Computed values

| Crystal | Space group | Case | experimental value | Functional | Remark | Formation energy [eV/atom] |
|---|---|---|---|---|---|---|
| intermetallic BeTa$_3$Ga | Cmmm | - | - | PET-OMat-S (machine-learned potential) | - | -0.23 |
| intermetallic FePtPd$_2$Ni$_2$ | C2 | - | - | MACE-MPA-0 (machine-learned potential) | - | -0.05 |
| W4Se7Te | Pm | - | - | DFT-PBE | doubtful: it includes the strain energy of another functional's geometry | -0.47 |
| KYC4 | C2/m | - | - | DFT-PBE | - | 0.10 |
| intermetallic Zr$_3$Ga$_2$ | P4/mbm | - | - | DFT-PBEsol | - | -0.58 |
| intermetallic NiRu | P4/mmm | - | - | vdW-DF-cx | doubtful: it includes the strain energy of another functional's geometry | 0.16 |
| gallium aluminum oxide (GaAlO$_3$) | R$\bar{3}$ | - | - | MACE-MPA-0+D3(BJ) (machine-learned potential) | - | -2.67 |
| NbOSe | P6$_3$mc | 2D sheet, thickness 1 layer | - | DFT (LDA) | - | -1.66 |
| Al$_2$H$_3$O$_9$P$_3$ | P6$_3$/m | - | - | DFT (r2SCAN) | doubtful: it includes the strain energy of another functional's geometry | -2.23 |
| YScSiO5 | C2 | - | - | SevenNet-0 (machine-learned potential) | - | -3.36 |
| AsBrZr | P3m1 | 2D sheet, thickness 1 layer | - | MACE-MPA-0+D3(BJ) (machine-learned potential) | - | -0.86 |
| intermetallic TaWMo | Fmm2 | - | - | DFT-PBE | - | -0.08 |
| corundum-type O$_3$Ti$_2$ | R$\bar{3}$c | - | formation enthalpy = -1520.9 kJ/mol (β, 298 K) | DFT (r2SCAN) | doubtful: it includes the strain energy of another functional's geometry | -3.17 |
| zirconium titanium tin sulfide (ZrTiSn$_2$S$_8$) | P3m1 | - | - | PBE+D3(BJ) | - | -1.03 |
| intermetallic MnFe$_3$ | P$\bar{6}$m2 | - | - | DFT-PBEsol | - | -0.04 |
| D023 Al$_3$Zr | I4/mmm | - | formation enthalpy = -206.4 kJ/mol, or -0.5348 eV/atom (D023 tetragonal (tI16), 298 K, solution calorimetry in liquid Al) | DFT (LDA) | doubtful: it includes the strain energy of another functional's geometry | -0.52 |